First-principles data

Task: estimate the r2SCAN+SOC result for substitutional Cd on the Mg site (14-fold site) in Mg3La4Ge [P4/mmm] (1 in 12).
Answer: energy of substitution -0.53 eV

Q: What does HSE12s give for a (0001) film of Rh2Co (about 13 Å thick ({111} on the underlying cubic axes)) (remark: doubtful)?
A: The work function is 5.00 eV.

Task: estimate the PBEsol+DMFT result for substitutional Sr on the Ca site in CaNiAsN [P4/nmm] (1 in 8).
Answer: largest persistent d-electron local moment in the paramagnet 0.026 μB and maximum equal-time d-shell moment 0.802 μB

Q: What does PBEsol+DMFT give for Pd2CuAgBr12 [C2/m]?
A: The largest persistent d-electron local moment in the paramagnet is 0.020 μB, the maximum equal-time d-shell moment is 0.996 μB and the m*/m_band is 1.002.

Q: What does r²SCAN give for a (100)-oriented surface of FeIrB [Fdd2] (8.4 Å film)?
A: The work function is 4.88 eV.

Q: What does HSE06 give for a (010)-oriented surface of Mo2RuTe4 [P-1] (13.9 Å film)?
A: The calculated smallest direct gap is 0.733 eV.

Q: What does r²SCAN give for a neutral Sn vacancy defect (site 2 of 3) in La2Ir3PtSn4 [P-4m2] (30-atom cell)?
A: The average nearest-neighbor outward relaxation at the defect site is -0.026 angstrom and the maximum host-atom displacement Δr_max is 0.179 angstrom.

Q: What does r²SCAN give for Y8FeGa2 [C2/m]?
A: The atomic volume is 26.3 Å3/atom.

Task: estimate the PBEsol result for a (11-20)-oriented surface of CsLiHgF6 [P312] (10.9 Å film).
Answer: mean distance to the closest neighbouring atom 2.005 angstrom, slab thickness d between the centres of the outermost atoms 11.26 angstrom and minimum nearest-neighbour distance 1.774 angstrom

Q: What does PBEsol give for CaLaPdCu [F-43m]?
A: The density of states N(E) averaged over approximately EF ± 0.4 eV is 0.629 states/eV per atom.

Task: estimate the PET-OMat-S (machine-learned potential) result for SnGe4Si [I-4m2] (remark: without LO-TO splitting).
Answer: highest Γ-point phonon frequency 360 cm-1

Q: What does optB88-vdW give for Lu2HfIn5 [Cmmm] (remark: doubtful: it includes the strain energy of another functional's geometry)?
A: The formation energy per atom is -0.25 eV/atom.

Task: estimate the SevenNet-0 (machine-learned potential) result for a neutral Ag vacancy defect (14-fold site) in CaMg2LaAg4 [R-3m] (32-atom cell, from the pure elements).
Answer: E_form 0.52 eV

Q: What does r²SCAN give for neutral antisite Ga on the Zr sublattice (11-fold site) in Zr5Ga2Sb [Fmmm] (32-atom cell, from the pure elements)?
A: The E_form is 1.14 eV.

Task: estimate the HISS result for the (010) surface of Hg3STe2 [Cmc21] (11.5 Å film).
Answer: calculated bandgap 1.37 eV

Q: What does optB88-vdW give for β-LiSn?
A: The atomic volume is 21.9 Å3/atom.
In experiments on LiSn (P2/m), the volume is 20.53 Å³/atom (diffraction).